Computed values

## Zr2N2O [I4/mmm, #139], under 1.5 GPa pressure
PBEsol results
lowest optical phonon at the zone centre (negative if imaginary): 152.9 cm⁻¹

## HfSiC2 [P6_3mc, #186]
LDA results
remark: doubtful: it includes the strain energy of another functional's geometry
energy of formation: -0.04 eV/atom

## Sn2O [I4_1/amd, #141]
PBE+D3(BJ) results
energy of formation: -0.51 eV/atom

## Cs6OCl4 [R-3c, #167]
PBEsol+D3(BJ) results
remark: doubtful: it includes the strain energy of another functional's geometry
energy of formation: -1.88 eV/atom

## BAlAsBi [P3m1, #156]
PBE results
remark: doubtful
elastic constant C44: 33.08 GPa
Poisson's ratio (Hill average): 0.229
longitudinal speed of sound in a polycrystal: 4.575 km/s
transverse speed of sound in a polycrystal: 2.713 km/s
elastic Debye temperature: 317.1 K

## Ti4Se5Te3 [Pm]
r2SCAN+D3(BJ) results
energy of formation: -0.99 eV/atom

## gamma-CuI [F-43m], -1.5% biaxial strain in the (111) plane
r2SCAN results
volume: 27.2 Å³/atom
lab value: unstrained CuI (F-43m): volume = 29.08 Å³/atom (diffraction)

## MgCd3S4 [Amm2]
PBE results
lattice constant a: 4.148 Å
lattice constant b: 8.287 Å
lattice constant c: 11.70 Å
density: 4.043 g/cm³
mean distance to the nearest neighbour: 2.515 Å
shortest distance from Mg to its first shell of neighbours: 2.478 Å